Simulation summary

Lu2H2TeSe [P3m1]
functional: r2SCAN, Reuss's bound at 300 K
bulk modulus (Reuss bound) at 300 K calculated with r²SCAN: 78.9 GPa

lithium metaborate [Pna21]
functional: r2SCAN, Reuss's bound at 300 K
bulk modulus (Reuss bound) at 300 K calculated with r²SCAN: 159 GPa

orthorhombic palladium disulfide
functional: r2SCAN+rVV10, Reuss's bound at 300 K
bulk modulus (Reuss bound) at 300 K calculated with r²SCAN: 31 GPa

Mg3VO4 [R-3m]
functional: r2SCAN, Reuss's bound at 300 K
bulk modulus (Reuss bound) at 300 K calculated with r²SCAN: 163.2 GPa

TbRhBi [P63mc]
functional: r2SCAN, Reuss's bound at 300 K
bulk modulus (Reuss bound) at 300 K calculated with r²SCAN: 85.2 GPa

Zr2Ir2BiSb [P3m1]
functional: r2SCAN+D4, Reuss's bound at 300 K
bulk modulus (Reuss bound) at 300 K calculated with r²SCAN: 153 GPa

molybdenum monoboride [I41/amd]
functional: r2SCAN, Reuss's bound at 300 K
bulk modulus (Reuss bound) at 300 K calculated with r²SCAN: 314 GPa
expt.: bulk modulus = 311 GPa (powder, angle-dispersive X-ray diffraction in a diamond anvil cell)